{"formula": "cubic Be15Cu8Ta6", "sg": "Fm-3m, #225", "xc": "r2SCAN meta-GGA", "net spin moment [μ_B/atom]": 0.00}
{"formula": "FeGe2", "sg": "I4/mcm", "xc": "PBEsol+DMFT at 600 K with a fixed double counting", "smaller of the magnetic-ion shares of the valence and conduction band edge states in DMFT, taken as 0 when no gap exists or a wide band sets it [%]": 0.00, "average long-lived magnetic moment of the Fe atoms from DMFT [μB]": 0.93}
{"formula": "Zr2Fe3Si", "sg": "P63/mmc", "xc": "r2SCAN+DMFT at 600 K with a fixed double counting", "smaller of the magnetic-ion shares of the valence and conduction band edge states in DMFT, taken as 0 when no gap exists or a wide band sets it [%]": 0.00}
{"formula": "orthorhombic SiTe (silicon monotelluride)", "sg": "Cmc21, #36", "case": "(010) facet", "xc": "r2SCAN meta-GGA", "ionization potential (IP) [eV]": 4.68}
{"formula": "hexagonal GaMgPr", "sg": "P-62m, #189", "xc": "r2SCAN meta-GGA", "remark": "4f moments left out", "net spin moment [μ_B/atom]": 0.00}
{"formula": "tetragonal Mg5Te4Se", "sg": "I4/mmm, #139", "xc": "r2SCAN meta-GGA", "density [g/cm³]": 4.68, "energy above the lowest-energy combination of other phases [meV atom⁻¹]": 82, "atomization energy per atom [eV/atom]": 3.08}
{"formula": "tetragonal Pd3Pr2P4", "sg": "P-4m2, #115", "xc": "r2SCAN meta-GGA", "remark": "4f levels left out", "theoretical electronic band gap [eV]": 0.00}
{"formula": "dolomite-type SrMgC2O6", "xc": "r2SCAN meta-GGA", "shear modulus [GPa]": 38, "modulus of elasticity [GPa]": 100}
{"formula": "MgAl10O16", "sg": "C2/m", "xc": "r2SCAN meta-GGA", "density [g/cm³]": 3.67, "atomization energy per atom [eV/atom]": 6.30}
{"formula": "rhombohedral SiPo", "sg": "R3m, #160", "xc": "r2SCAN+rVV10", "net spin moment [μ_B/atom]": 0.00}
{"formula": "cubic Ti3SbN", "sg": "Pm-3m, #221", "xc": "r2SCAN meta-GGA", "compression modulus [GPa]": 155}
{"formula": "tetragonal NiCeBC", "sg": "P4/nmm, #129", "xc": "r2SCAN+DMFT at 600 K with a fixed double counting and no 4f levels on trivalent Ce, paramagnetic", "band gap of the paramagnetic state from DMFT [eV]": 0.0, "DMFT instantaneous local magnetic moment [μB]": 1.006, "m*/m_band (DMFT)": 1.18, "DMFT persistent local moment [μB]": 0.05, "Sommerfeld constant per formula unit calculated within DMFT [mJ/(mol K²)]": 2.9}
{"formula": "Fe5Al6", "sg": "I4/mmm", "xc": "r2SCAN meta-GGA", "formation energy from the elements [eV/atom]": -0.20}
{"formula": "L12 Pd3Fe", "xc": "r2SCAN meta-GGA", "compression modulus [GPa]": 187, "observed": "bulk modulus = 183 GPa (atomically ordered cubic (Cu3Au type), high-pressure powder neutron diffraction)"}
{"formula": "tetragonal CoFe4SiB2", "sg": "I4/mcm, #140", "xc": "r2SCAN meta-GGA", "volume [Å³ per atom]": 9.7}
{"formula": "tetragonal Nb3B2", "sg": "P4/mbm, #127", "case": "(110) facet", "xc": "r2SCAN meta-GGA", "work function φ [eV]": 3.63, "observed": "Nb3B2 (P4/mbm): work function = 3.35 eV (extrapolated to 0 K from linear high-temperature dependence)"}